[HSE06] Cu₂ZnSnTe₂Se₂ (C2, #5): theoretical least direct gap = 0.60 eV, theoretical band gap with spin-orbit coupling = 0.46 eV
[HSE06] La₄Ga₂O₉ (P2₁/c, #14): theoretical least direct gap = 5.37 eV, density = 5.70 g/cm³, energy above competing phases = -20 meV/atom
[r2SCAN+rVV10] Dy₄HgSe₂ (R3̄m, #166): shear modulus = 31 GPa, Young's modulus = 82 GPa
[r²SCAN] Ta₃Al(001) surface (Cmcm, #63): adsorption energy of whole NH3 in r2SCAN = -1.05 eV
[r²SCAN] Mn3GaN (Pm-3m): volume = 12.7 Å³/atom [expt.: volume 11.85 Å³/atom (diffraction)]
[r²SCAN] La₃InTe₆(131) surface (Cmc2₁, #36): surface energy = 0.43 J/m2
[r²SCAN] Pd₃₂Be (Pm3̄m, #221), NM calculation: theoretical band gap = 0.00 eV
[RPBE] CaPtCu₄ (Cmmm, #65), slab: large (remark: −3.98 eV and −3.21 eV on other faces): adsorption energy of O less that of OOH by RPBE = -4.91 eV